Relaxed structures from a DFT study of Be on Ge's site in GeSe (Pnma)

They can include metastable forms and reference structures, such as a clean host or a free molecule. Learned potentials proposed many of the starting structures, and made any amorphous part.

A periodic cell (BeGe23Se24), relaxed in r2SCAN+rVV10:
48
Lattice="0 -3.7969 -9.0978 0 -11.3908 0 -10.9665 0 -4.5489" pbc="T T T"
Be -8.835 -14.215 -12.565
Se -9.317 -12.381 -11.54
Se -9.308 -8.513 -11.499
Se -9.326 -4.658 -11.522
Ge -6.842 -8.507 -10.863
Ge -6.843 -12.263 -10.826
Ge -6.815 -4.729 -10.822
Ge -1.372 -12.35 -9.589
Ge -1.366 -8.545 -9.606
Ge -1.383 -4.757 -9.59
Se -7.216 -10.38 -9.156
Se -7.145 -6.621 -9.163
Se -7.169 -2.81 -9.168
Se -3.846 -12.364 -9.035
Se -3.833 -8.587 -9.035
Se -3.855 -4.792 -9.044
Ge -9.677 -10.426 -8.559
Ge -9.623 -6.646 -8.602
Ge -9.644 -2.827 -8.587
Ge -4.187 -6.702 -7.362
Ge -4.189 -2.89 -7.357
Ge -4.169 -10.483 -7.346
Se -9.303 -12.324 -6.887
Se -9.352 -8.528 -6.869
Se -9.306 -4.739 -6.919
Se -1.686 -10.457 -6.752
Se -1.698 -6.654 -6.766
Se -1.708 -2.863 -6.782
Ge -6.816 -12.33 -6.352
Ge -6.844 -8.468 -6.344
Ge -6.827 -4.703 -6.313
Ge -1.358 -12.369 -5.088
Ge -1.35 -8.547 -5.079
Ge -1.36 -4.744 -5.098
Se -7.125 -10.407 -4.719
Se -7.151 -6.613 -4.635
Se -7.153 -2.806 -4.641
Se -3.819 -12.38 -4.489
Se -3.807 -8.578 -4.476
Se -3.821 -4.787 -4.485
Ge -9.613 -6.641 -4.096
Ge -9.624 -2.799 -4.092
Ge -4.162 -10.489 -2.808
Ge -4.147 -6.689 -2.799
Ge -4.165 -2.897 -2.815
Se -1.693 -10.461 -2.188
Se -1.679 -6.661 -2.182
Se -1.692 -2.853 -2.185

A periodic cell (BeGe23Se24, charge +2), relaxed in r2SCAN+rVV10 with forces of up to 0.13 eV/Å left:
48
Lattice="0 -3.7969 -9.0978 0 -11.3908 0 -10.9665 0 -4.5489" pbc="T T T"
Ge -10.041 -10.465 -12.954
Ge -10.099 -6.601 -12.95
Se -9.264 -12.284 -11.355
Se -9.371 -8.518 -11.356
Se -9.308 -4.742 -11.35
Ge -6.8 -8.408 -11.053
Be -10.257 -14.2 -11.005
Ge -6.718 -12.204 -10.99
Ge -6.771 -4.632 -11.038
Se -6.967 -10.302 -9.301
Se -6.963 -6.539 -9.316
Se -6.925 -2.758 -9.268
Se -3.707 -12.419 -9.091
Se -3.695 -8.634 -9.084
Se -3.725 -4.837 -9.125
Ge -9.411 -10.386 -8.859
Ge -9.411 -6.604 -8.865
Ge -9.336 -2.773 -8.696
Ge -4.329 -2.946 -7.573
Ge -4.105 -10.544 -7.422
Ge -4.125 -6.747 -7.445
Se -9.245 -8.497 -7.167
Se -9.289 -4.703 -7.15
Se -9.248 -12.257 -7.136
Se -1.663 -10.497 -6.684
Se -1.671 -6.673 -6.718
Se -1.505 -2.871 -6.601
Ge -6.862 -8.573 -6.152
Ge -6.914 -4.706 -6.172
Ge -6.852 -12.253 -6.141
Ge -1.371 -8.57 -5.018
Ge -1.388 -4.824 -4.954
Ge -1.397 -12.324 -4.903
Se -7.553 -10.419 -4.637
Se -7.491 -6.625 -4.614
Se -7.512 -2.791 -4.606
Se -3.884 -12.417 -4.546
Se -3.859 -8.606 -4.539
Se -3.866 -4.808 -4.524
Ge -4.16 -10.51 -2.858
Ge -4.143 -6.732 -2.842
Ge -4.135 -2.92 -2.827
Se -1.651 -10.491 -2.313
Se -1.624 -2.899 -2.278
Se -1.637 -6.701 -2.246
Ge -1.227 -8.615 -0.623
Ge -1.247 -4.793 -0.61
Ge -1.258 -0.967 -0.626

A periodic cell (BeGe23Se24, charge -2), relaxed in r2SCAN+rVV10 with forces of up to 0.14 eV/Å left:
48
Lattice="0 -3.7969 -9.0978 0 -11.3908 0 -10.9665 0 -4.5489" pbc="T T T"
Ge -10.118 -6.5 -13.077
Ge -9.744 -10.39 -13.034
Be -9.294 -14.203 -12.861
Se -9.376 -12.396 -11.525
Se -9.371 -4.647 -11.442
Se -9.376 -8.587 -11.273
Ge -6.899 -12.323 -10.878
Ge -6.875 -8.505 -10.896
Ge -6.868 -4.699 -10.839
Se -7.083 -10.426 -9.185
Se -7.114 -6.605 -9.173
Se -7.253 -2.799 -9.152
Se -3.794 -12.434 -9.111
Se -3.841 -8.606 -9.106
Se -3.665 -4.832 -9.012
Ge -9.591 -10.284 -8.844
Ge -9.601 -6.603 -8.711
Ge -9.773 -2.833 -8.594
Ge -4.155 -10.526 -7.459
Ge -4.207 -6.677 -7.447
Ge -4.241 -3.008 -7.444
Se -9.269 -12.211 -7.006
Se -9.326 -8.504 -7.026
Se -9.368 -4.73 -6.96
Se -1.711 -10.511 -6.737
Se -1.702 -6.736 -6.733
Se -1.769 -2.911 -6.742
Ge -6.874 -8.485 -6.277
Ge -6.824 -12.303 -6.172
Ge -6.924 -4.616 -6.246
Ge -1.402 -12.44 -5.07
Ge -10.835 -0.282 -5.072
Ge -1.406 -8.624 -5.026
Ge -1.443 -4.787 -5.014
Se -7.257 -10.378 -4.595
Se -7.257 -6.583 -4.618
Se -3.925 -4.907 -4.604
Se -7.474 -2.772 -4.598
Se -3.863 -12.419 -4.455
Se -3.867 -8.747 -4.408
Ge -4.192 -6.78 -2.843
Ge -4.103 -3.023 -2.85
Ge -4.03 -10.657 -2.631
Se -1.721 -6.709 -2.282
Se -1.702 -2.914 -2.316
Se -1.448 -10.46 -2.146
Ge -1.378 -4.721 -0.679
Ge -1.272 -8.539 -0.553

A periodic cell (BeGe23Se24, charge -1, net moment 1 μB), relaxed in r2SCAN+rVV10 with forces of up to 0.12 eV/Å left:
48
Lattice="0 -3.7969 -9.0978 0 -11.3908 0 -10.9665 0 -4.5489" pbc="T T T"
Ge -9.798 -6.638 -13.08
Be -9.408 -14.315 -12.793
Se -9.452 -12.434 -11.562
Se -9.352 -8.562 -11.445
Se -9.365 -4.713 -11.439
Ge -6.963 -12.345 -10.945
Ge -6.832 -8.514 -10.9
Ge -6.871 -4.692 -10.88
Se -7.169 -10.443 -9.235
Se -7.09 -6.613 -9.195
Se -7.214 -2.803 -9.198
Se -3.746 -12.382 -9.067
Se -3.77 -8.577 -9.072
Se -3.332 -4.753 -9.026
Ge -9.642 -10.389 -8.716
Ge -9.579 -6.629 -8.714
Ge -9.719 -2.87 -8.633
Ge -4.063 -6.604 -7.454
Ge -4.11 -2.976 -7.452
Ge -4.138 -10.491 -7.406
Se -9.368 -12.306 -6.986
Se -9.332 -8.52 -7.005
Se -9.331 -4.757 -6.973
Se -1.719 -10.465 -6.689
Se -1.678 -6.699 -6.662
Se -1.719 -2.839 -6.626
Ge -6.906 -12.294 -6.254
Ge -6.891 -8.529 -6.288
Ge -6.872 -4.692 -6.299
Ge -1.433 -12.351 -4.975
Ge -1.46 -8.583 -4.971
Ge -1.442 -4.749 -4.931
Se -7.433 -10.431 -4.655
Se -7.267 -6.623 -4.647
Se -7.309 -2.816 -4.622
Se -3.933 -4.833 -4.517
Se -3.897 -12.387 -4.425
Se -3.933 -8.662 -4.426
Ge -9.759 -6.667 -4.059
Ge -4.205 -6.724 -2.804
Ge -4.081 -2.948 -2.761
Ge -4.119 -10.584 -2.649
Se -1.55 -10.375 -2.264
Se -1.705 -6.659 -2.274
Se -1.632 -2.907 -2.319
Ge -1.283 -8.498 -0.58
Ge -1.32 -4.705 -0.647
Ge -0.425 -0.489 -0.553

A periodic cell (BeGe23Se24, charge +1, net moment 1 μB), relaxed in r2SCAN+rVV10:
48
Lattice="0 -3.7969 -9.0978 0 -11.3908 0 -10.9665 0 -4.5489" pbc="T T T"
Ge -9.837 -10.502 -13.063
Ge -9.863 -6.587 -13.075
Se -9.336 -8.528 -11.458
Se -9.215 -12.289 -11.365
Se -9.247 -4.76 -11.382
Be -10.195 -14.22 -11.02
Ge -6.685 -12.188 -10.982
Ge -6.79 -8.464 -10.979
Ge -6.718 -4.755 -10.995
Ge -1.375 -4.725 -9.634
Se -7.014 -6.606 -9.252
Se -6.928 -2.798 -9.29
Se -7.022 -10.344 -9.249
Se -3.828 -12.379 -9.062
Se -3.851 -4.823 -9.101
Se -3.751 -8.604 -9.043
Ge -9.495 -10.406 -8.809
Ge -9.493 -6.652 -8.818
Ge -9.353 -2.811 -8.664
Ge -4.784 -2.909 -7.668
Ge -4.146 -10.513 -7.374
Ge -4.167 -6.717 -7.395
Se -9.232 -12.309 -7.105
Se -9.256 -8.524 -7.078
Se -9.294 -4.727 -7.1
Se -1.686 -6.639 -6.758
Se -1.675 -10.472 -6.727
Se -1.413 -2.851 -6.625
Ge -6.812 -12.241 -6.208
Ge -6.835 -8.588 -6.228
Ge -6.895 -4.711 -6.226
Ge -1.34 -8.534 -5.085
Ge -1.343 -12.293 -4.956
Ge -1.361 -4.799 -4.993
Se -7.438 -10.434 -4.671
Se -3.83 -12.409 -4.572
Se -7.339 -6.636 -4.626
Se -7.349 -2.796 -4.62
Se -3.818 -8.577 -4.545
Se -3.846 -4.768 -4.528
Ge -4.176 -10.5 -2.898
Ge -4.148 -6.706 -2.854
Ge -4.148 -2.882 -2.833
Se -1.699 -10.471 -2.259
Se -1.67 -6.689 -2.185
Se -1.662 -2.87 -2.22
Ge -1.323 -8.611 -0.551
Ge -1.298 -4.767 -0.55

A periodic cell (BeGe23Se24), relaxed in r2SCAN+rVV10 with forces of up to 0.21 eV/Å left:
48
Lattice="0 -3.7969 -9.0978 0 -11.3908 0 -10.9665 0 -4.5489" pbc="T T T"
Be -8.9 -14.202 -12.611
Se -9.323 -12.368 -11.55
Se -9.309 -8.524 -11.525
Se -9.328 -4.667 -11.534
Ge -6.859 -8.498 -10.854
Ge -6.842 -12.261 -10.822
Ge -6.854 -4.72 -10.813
Ge -1.375 -12.357 -9.593
Ge -1.375 -8.546 -9.592
Ge -1.393 -4.764 -9.589
Se -7.178 -6.618 -9.161
Se -7.199 -2.796 -9.157
Se -7.226 -10.383 -9.148
Se -3.855 -8.591 -9.051
Se -3.87 -4.788 -9.062
Se -3.857 -12.382 -9.047
Ge -9.693 -10.418 -8.574
Ge -9.677 -6.631 -8.623
Ge -9.688 -2.826 -8.596
Ge -4.174 -10.495 -7.368
Ge -4.191 -6.699 -7.383
Ge -4.199 -2.9 -7.37
Se -9.325 -12.321 -6.909
Se -9.368 -8.512 -6.898
Se -9.345 -4.737 -6.921
Se -1.697 -10.458 -6.754
Se -1.711 -6.667 -6.762
Se -1.713 -2.861 -6.78
Ge -6.848 -12.324 -6.354
Ge -6.866 -8.468 -6.34
Ge -6.863 -4.691 -6.339
Ge -1.351 -12.366 -5.09
Ge -1.346 -8.552 -5.079
Ge -1.355 -4.751 -5.108
Se -7.148 -10.406 -4.717
Se -7.159 -6.595 -4.647
Se -7.17 -2.806 -4.645
Se -3.823 -12.38 -4.511
Se -3.819 -8.577 -4.506
Se -3.816 -4.792 -4.494
Ge -9.622 -6.649 -4.115
Ge -9.639 -2.8 -4.108
Ge -4.177 -10.487 -2.835
Ge -4.154 -6.699 -2.814
Ge -4.17 -2.895 -2.831
Se -1.717 -10.47 -2.181
Se -1.691 -6.651 -2.174
Se -1.705 -2.866 -2.183

A periodic cell (BeGe23Se24, charge -2), relaxed in r2SCAN+rVV10 with forces of up to 0.18 eV/Å left:
48
Lattice="0 -3.7969 -9.0978 0 -11.3908 0 -10.9665 0 -4.5489" pbc="T T T"
Ge -9.923 -10.413 -13.124
Ge -9.736 -6.56 -13.115
Be -9.339 -14.175 -12.904
Se -9.405 -4.581 -11.552
Se -9.335 -12.318 -11.506
Se -9.404 -8.419 -11.393
Ge -6.868 -12.209 -10.884
Ge -6.936 -4.664 -10.867
Ge -6.935 -8.413 -10.824
Ge -1.364 -4.869 -9.635
Se -7.231 -10.34 -9.16
Se -7.198 -2.755 -9.205
Se -3.576 -12.34 -9.122
Se -3.87 -8.573 -9.069
Se -7.26 -6.53 -9.117
Se -3.86 -4.771 -9.041
Ge -9.68 -2.772 -8.658
Ge -9.718 -10.474 -8.642
Ge -9.762 -6.557 -8.618
Ge -4.21 -10.588 -7.504
Ge -4.184 -2.736 -7.468
Ge -4.209 -6.676 -7.386
Se -9.346 -12.319 -6.932
Se -9.373 -8.555 -6.949
Se -9.389 -4.655 -6.947
Se -1.731 -10.429 -6.751
Se -1.728 -2.841 -6.791
Se -1.759 -6.667 -6.691
Ge -6.863 -12.242 -6.308
Ge -6.907 -4.683 -6.309
Ge -6.843 -8.483 -6.231
Ge -1.376 -12.355 -5.115
Ge -1.433 -8.573 -5.038
Ge -1.509 -4.77 -4.979
Se -7.368 -6.584 -4.653
Se -7.27 -10.378 -4.621
Se -4.003 -4.718 -4.598
Se -7.253 -2.765 -4.646
Se -3.844 -12.28 -4.448
Se -3.881 -8.574 -4.413
Ge -4.24 -2.842 -2.871
Ge -4.149 -6.606 -2.794
Ge -4.015 -10.401 -2.641
Se -1.721 -6.613 -2.347
Se -1.759 -2.874 -2.261
Se -1.48 -10.544 -2.146
Ge -1.407 -4.84 -0.663
Ge -0.067 -9.173 -0.437

A periodic cell (BeGe23Se24, charge -2), relaxed in r2SCAN+rVV10 with forces of up to 0.21 eV/Å left:
48
Lattice="0 -3.7969 -9.0978 0 -11.3908 0 -10.9665 0 -4.5489" pbc="T T T"
Ge -10.278 -6.418 -13.072
Ge -9.755 -10.395 -13.036
Be -9.297 -14.196 -12.847
Se -9.36 -12.393 -11.523
Se -9.408 -4.61 -11.423
Se -9.358 -8.596 -11.28
Ge -6.878 -12.328 -10.886
Ge -6.859 -8.512 -10.913
Ge -6.909 -4.691 -10.877
Se -7.051 -10.445 -9.185
Se -7.1 -6.596 -9.205
Se -7.219 -2.798 -9.155
Se -3.727 -12.435 -9.095
Se -3.793 -8.621 -9.115
Se -3.577 -4.832 -9.017
Ge -9.562 -10.285 -8.905
Ge -9.587 -6.609 -8.755
Ge -9.73 -2.827 -8.617
Ge -4.14 -10.537 -7.453
Ge -4.181 -6.678 -7.476
Ge -4.187 -3.011 -7.451
Se -9.32 -8.5 -7.068
Se -9.27 -12.214 -7.022
Se -9.385 -4.747 -6.987
Se -1.715 -10.509 -6.711
Se -1.712 -6.722 -6.694
Se -1.742 -2.905 -6.682
Ge -6.886 -8.494 -6.291
Ge -6.854 -12.329 -6.162
Ge -6.967 -4.602 -6.22
Ge -10.799 -11.652 -5.113
Ge -1.424 -12.423 -5.016
Ge -1.425 -8.618 -5.006
Ge -1.471 -4.759 -4.932
Se -7.279 -10.38 -4.609
Se -7.283 -6.599 -4.627
Se -3.962 -4.905 -4.568
Se -7.572 -2.775 -4.575
Se -3.894 -12.421 -4.434
Se -3.883 -8.745 -4.404
Ge -4.19 -6.794 -2.818
Ge -4.128 -3.015 -2.811
Ge -4.061 -10.658 -2.608
Se -1.7 -6.727 -2.289
Se -1.702 -2.935 -2.348
Se -1.453 -10.488 -2.165
Ge -1.336 -4.731 -0.699
Ge -1.219 -8.561 -0.576

A periodic cell (BeGe47Se48, charge -2), relaxed in r2SCAN+rVV10:
96
Lattice="-10.9665 0 9.0978 10.9665 0 9.0978 0 11.3908 9.0978" pbc="T T T"
Se -1.676 0.891 2.179
Ge -1.313 2.772 3.892
Se 3.861 0.942 4.494
Ge 1.37 0.928 5.105
Ge 1.349 4.716 5.087
Ge -4.115 0.907 6.258
Se 1.639 2.837 6.808
Se -1.617 4.649 6.821
Se 1.621 6.61 6.786
Se -1.619 0.911 6.883
Ge 4.132 2.874 7.397
Ge -1.319 6.665 8.416
Ge -1.355 2.818 8.568
Se -7.133 0.933 9.102
Se 3.848 0.957 9.095
Se 7.109 2.842 9.08
Se 3.838 4.77 9.096
Se -3.833 6.622 9.081
Se -3.854 2.832 9.151
Ge 1.347 0.941 9.643
Ge 1.328 4.772 9.723
Ge 0.905 8.676 9.715
Be -9.233 0.965 9.892
Ge 6.755 0.847 10.695
Ge -4.171 8.592 10.688
Ge 6.857 4.706 10.842
Ge -4.111 4.764 10.823
Ge -4.131 0.96 10.881
Se -9.363 2.766 11.217
Se -1.609 8.544 11.338
Se 1.598 10.537 11.336
Se 1.647 2.82 11.355
Se -1.622 4.733 11.421
Se -1.629 0.944 11.462
Se 1.579 6.583 11.473
Ge -6.885 2.831 11.887
Ge 4.17 2.827 11.911
Ge -6.841 6.634 11.933
Ge 4.064 6.631 11.899
Ge 4.086 10.412 11.883
Ge -1.318 10.448 13.011
Ge -1.318 6.671 13.069
Ge -1.33 2.852 13.152
Se 3.875 0.925 13.602
Se 7.14 2.772 13.645
Se -7.119 4.718 13.611
Se 3.902 4.713 13.627
Se 7.069 6.577 13.647
Se -7.163 8.53 13.63
Se 3.869 8.538 13.61
Se -3.837 6.65 13.665
Se -3.831 10.415 13.652
Se -3.802 2.802 13.812
Ge 1.399 4.751 14.146
Ge 1.367 1.021 14.157
Ge 1.387 8.561 14.186
Ge 6.849 4.668 15.338
Ge -4.098 4.763 15.41
Ge -4.126 8.535 15.358
Ge 6.981 8.474 15.439
Ge -3.934 0.865 15.592
Se 9.422 8.479 15.839
Se 1.67 2.863 15.889
Se 1.649 6.647 15.863
Se 1.686 10.438 15.905
Se -1.607 4.822 15.971
Se -1.63 8.563 15.979
Se -1.394 1.018 16.056
Ge 4.151 6.635 16.446
Ge 4.149 2.8 16.47
Ge -6.849 6.705 16.526
Ge 4.236 10.441 16.527
Ge -6.752 10.408 16.593
Ge -1.316 2.928 17.698
Ge -1.365 6.682 17.686
Ge -1.365 10.434 17.694
Se 3.875 4.731 18.144
Se 7.117 10.412 18.137
Se 3.863 8.515 18.178
Se -7.306 8.553 18.192
Se -3.866 6.664 18.279
Se -3.865 10.433 18.286
Ge 1.369 4.705 18.696
Ge 1.358 8.512 18.731
Ge -4.134 8.535 19.996
Se 1.63 6.609 20.426
Se 1.631 10.421 20.425
Se -1.624 4.736 20.501
Se -1.634 8.539 20.593
Ge 4.128 10.405 21.014
Ge -1.396 6.64 22.324
Ge -1.361 10.438 22.282
Se -3.831 10.443 22.884
Ge 1.264 8.504 23.319
Se 1.697 10.492 24.949
Ge 0.057 11.164 26.911

A periodic cell (BeGe47Se48, charge -1, net moment 1 μB), relaxed in r2SCAN+rVV10:
96
Lattice="-10.9665 0 9.0978 10.9665 0 9.0978 0 11.3908 9.0978" pbc="T T T"
Se -1.672 0.945 2.297
Ge -1.346 2.818 3.994
Se 3.865 0.943 4.525
Ge 1.367 0.925 5.117
Ge 1.344 4.711 5.099
Ge -4.116 0.946 6.303
Se 1.641 2.833 6.815
Se 1.635 6.615 6.794
Se -1.619 0.947 6.893
Se -1.612 4.728 6.859
Ge 4.146 2.84 7.383
Ge -1.316 6.709 8.49
Ge -1.36 2.861 8.579
Se -7.203 0.914 9.056
Se 3.866 0.949 9.098
Se 7.119 2.855 9.117
Se 3.864 4.749 9.071
Se -3.826 6.677 9.099
Se -3.857 2.859 9.155
Ge 1.361 0.942 9.644
Ge 1.357 4.751 9.649
Ge 1.384 8.549 9.668
Be -9.211 0.848 10.001
Ge -4.132 8.641 10.74
Ge 6.788 0.886 10.759
Ge -4.102 4.801 10.824
Ge -4.108 0.976 10.884
Ge 6.864 4.728 10.857
Se -9.399 2.706 11.227
Se 1.644 2.85 11.345
Se 1.649 10.464 11.333
Se -1.609 0.968 11.439
Se -1.611 4.785 11.408
Se 1.633 6.655 11.355
Se -1.627 8.564 11.395
Ge -6.907 2.811 11.878
Ge 4.155 2.843 11.928
Ge -6.849 6.63 11.916
Ge 4.142 6.647 11.945
Ge 4.136 10.42 11.95
Ge -1.333 2.892 13.117
Ge -1.354 6.698 13.105
Ge -1.359 10.454 13.082
Se 3.857 0.938 13.624
Se -7.132 4.706 13.592
Se 3.858 4.743 13.629
Se -7.161 8.525 13.623
Se 7.115 2.832 13.705
Se -3.823 2.857 13.737
Se 7.086 6.635 13.701
Se -3.86 6.666 13.686
Se 3.869 8.533 13.656
Se -3.862 10.444 13.697
Ge 1.354 1.01 14.158
Ge 1.354 4.757 14.212
Ge 1.373 8.543 14.232
Ge 6.855 4.735 15.399
Ge -4.106 4.774 15.402
Ge -4.125 8.552 15.389
Ge -4.024 0.937 15.482
Ge 6.979 8.547 15.469
Se -1.484 1.085 15.935
Se 1.645 2.862 15.9
Se 1.648 6.641 15.926
Se 9.45 8.553 15.898
Se 1.676 10.436 15.926
Se -1.611 4.808 15.98
Se -1.627 8.568 15.986
Ge 4.137 2.816 16.481
Ge -6.823 6.633 16.454
Ge 4.161 6.629 16.486
Ge -6.818 10.436 16.506
Ge 4.206 10.432 16.52
Ge 10.527 10.854 17.595
Ge -1.327 2.917 17.696
Ge -1.352 6.681 17.688
Ge -1.365 10.453 17.697
Se 3.87 4.717 18.179
Se -7.093 8.528 18.166
Se 3.88 8.525 18.197
Se 7.274 10.477 18.202
Se -3.847 6.665 18.28
Se -3.862 10.454 18.282
Ge 1.361 4.676 18.706
Ge 1.369 8.515 18.739
Ge -4.112 8.549 19.991
Se 1.622 6.593 20.422
Se 1.635 10.43 20.438
Se -1.62 4.744 20.531
Se -1.616 8.549 20.571
Ge 4.135 10.416 21.025
Ge -1.385 6.648 22.293
Ge -1.363 10.455 22.258
Se -3.839 10.459 22.846
Ge 1.27 8.48 23.278
Se 1.617 10.444 24.941

A periodic cell (BeGe47Se48), relaxed in r2SCAN+rVV10:
96
Lattice="-10.9665 0 9.0978 10.9665 0 9.0978 0 11.3908 9.0978" pbc="T T T"
Se -1.628 0.94 2.309
Ge -1.356 2.827 4.015
Se 3.872 0.964 4.511
Ge 1.363 0.962 5.073
Ge 1.343 4.759 5.092
Ge -4.127 0.934 6.296
Se 1.618 2.856 6.788
Se 1.618 6.658 6.789
Se -1.623 0.939 6.868
Se -1.616 4.737 6.866
Ge 4.12 2.863 7.355
Ge -1.347 2.836 8.57
Ge -1.349 6.635 8.573
Se -7.071 0.967 8.991
Se 3.853 0.964 9.057
Se -3.844 2.84 9.146
Se 7.106 2.839 9.15
Se 3.854 4.763 9.057
Se -3.85 6.63 9.146
Ge 1.352 0.96 9.628
Ge 1.35 4.776 9.625
Ge 1.383 8.602 9.573
Be -8.828 0.968 10.208
Ge -4.113 0.937 10.847
Ge 6.839 0.936 10.859
Ge -4.112 4.732 10.852
Ge 6.849 4.736 10.854
Ge -4.118 8.522 10.853
Se -9.335 2.787 11.257
Se 1.619 2.868 11.327
Se 1.617 6.698 11.307
Se 1.625 10.533 11.251
Se -1.612 0.939 11.423
Se -1.611 4.737 11.421
Se -1.614 8.537 11.416
Ge -6.821 2.891 11.927
Ge 4.12 2.867 11.896
Ge -6.855 6.659 11.9
Ge 4.109 6.663 11.898
Ge 4.142 10.437 11.921
Ge -1.35 2.836 13.125
Ge -1.349 6.638 13.122
Ge -1.357 10.442 13.113
Se 3.857 0.963 13.598
Se -7.122 4.769 13.622
Se 3.839 4.761 13.601
Se -7.126 8.554 13.603
Se 3.845 8.553 13.616
Se -3.854 2.838 13.695
Se 7.11 2.838 13.694
Se -3.851 6.63 13.696
Se 7.113 6.63 13.689
Se -3.857 10.427 13.692
Ge 1.359 0.96 14.177
Ge 1.335 4.748 14.183
Ge 1.344 8.554 14.185
Ge -4.133 0.934 15.397
Ge -4.118 4.732 15.402
Ge 6.848 4.734 15.397
Ge -4.12 8.526 15.395
Ge 6.846 8.524 15.396
Se 1.624 2.852 15.89
Se 1.618 6.654 15.883
Se 1.622 10.457 15.883
Se -1.636 0.937 15.971
Se -1.618 4.732 15.971
Se -1.618 8.534 15.967
Se 9.345 8.537 15.97
Ge 4.128 2.892 16.415
Ge -6.838 6.648 16.44
Ge 4.127 6.675 16.438
Ge -6.84 10.435 16.416
Ge 4.124 10.46 16.452
Ge -1.365 2.838 17.682
Ge -1.348 6.635 17.672
Ge -1.348 10.434 17.672
Ge 9.596 10.428 17.686
Se 3.88 4.763 18.136
Se -7.087 8.556 18.136
Se -3.85 6.633 18.242
Se 3.855 8.556 18.154
Se -3.844 10.428 18.242
Se 7.099 10.426 18.249
Ge 1.385 4.718 18.673
Ge 1.353 8.538 18.725
Ge -4.114 8.529 19.945
Se 1.619 6.616 20.407
Se 1.621 10.444 20.426
Se -1.614 4.735 20.516
Se -1.614 8.533 20.517
Ge 4.123 10.454 20.996
Ge -1.35 6.633 22.22
Ge -1.352 10.431 22.225
Se -3.856 10.427 22.791
Ge 1.336 8.563 23.283
Se 1.625 10.46 24.991

A periodic cell (BeGe23Se24), relaxed in r2SCAN+rVV10 with forces of up to 0.12 eV/Å left:
48
Lattice="0 -3.7969 -9.0978 0 -11.3908 0 -10.9665 0 -4.5489" pbc="T T T"
Ge -9.728 -10.535 -13.072
Ge -9.763 -6.585 -13.079
Se -9.3 -8.549 -11.465
Se -9.175 -12.301 -11.322
Se -9.208 -4.772 -11.348
Be -10.139 -2.843 -10.966
Ge -6.67 -12.228 -10.894
Ge -6.77 -8.511 -10.94
Ge -6.699 -4.82 -10.894
Se -7.014 -10.371 -9.192
Se -6.996 -6.666 -9.188
Se -6.892 -2.842 -9.218
Se -3.785 -4.838 -9.062
Se -3.784 -12.379 -9.013
Se -3.684 -8.609 -8.995
Ge -9.512 -10.438 -8.715
Ge -9.506 -6.703 -8.725
Ge -9.32 -2.833 -8.598
Ge -4.691 -2.909 -7.626
Ge -4.068 -10.518 -7.325
Ge -4.054 -6.713 -7.323
Se -9.185 -12.343 -7.012
Se -9.265 -4.745 -7.024
Se -9.239 -8.57 -6.944
Se -1.611 -10.502 -6.678
Se -1.572 -6.665 -6.714
Se -1.359 -2.868 -6.56
Ge -6.772 -8.555 -6.279
Ge -6.713 -12.284 -6.241
Ge -6.851 -4.718 -6.201
Ge -1.321 -8.586 -5.012
Ge -1.345 -12.299 -4.868
Ge -1.305 -4.825 -4.948
Se -3.855 -12.508 -4.646
Se -7.131 -10.447 -4.64
Se -3.847 -8.548 -4.612
Se -7.251 -6.644 -4.593
Se -7.255 -2.799 -4.59
Se -3.803 -4.803 -4.495
Ge -4.631 -10.543 -3.17
Ge -4.125 -6.741 -2.84
Ge -4.128 -2.907 -2.817
Se -1.902 -10.484 -2.292
Se -1.643 -6.723 -2.179
Se -1.636 -2.877 -2.215
Ge -1.302 -8.708 -0.615
Ge -1.345 -0.861 -0.606
Ge -1.252 -4.785 -0.545
